Compound & Symmetry & Case & Functional & Remark & Maximum local spin moment [μB] & measured \\
\hline
ilmenite-type nickel(II) titanate & - & - & PBEsol+U & not the ground state & 1.752 & ordered moment = 2.3 μB (for Ni, neutron diffraction) \\
La₂FeMoCu₂Al₁₀ & C2 & - & r²SCAN & doubtful & 1.755 & - \\
Mg₃MoO₆ & R3̄ & Mgᵢ[0], 40-atom host supercell & GGA-PBEsol & doubtful: differences from other cells or methods may come from unequal k-meshes, smearings or other settings & 0.422 & - \\
Li₃SbNi₂O₆ & C2/m & - & HISS & - & 1.754 & ordered moment = 1.62 μB (for Ni, low-temperature neutron powder diffraction) \\
TiVO₄ & - & (010) film, ~8 Å slab cut parallel to {100} of the tetragonal parent structure, with S occupying the outermost O sites & GGA-PBEsol & - & 0.859 & - \\
VB₂F₈ & C2/m & - & vdW-DF-C09 & - & 2.753 & - \\
BaCo2F6 & P-31m & (11-20) surface, 8.0 Å film & HISS & - & 2.745 & - \\
Ca₂MnI₆ & P3̄1m & sheet, layer number N = 1 & HSE & - & 4.554 & - \\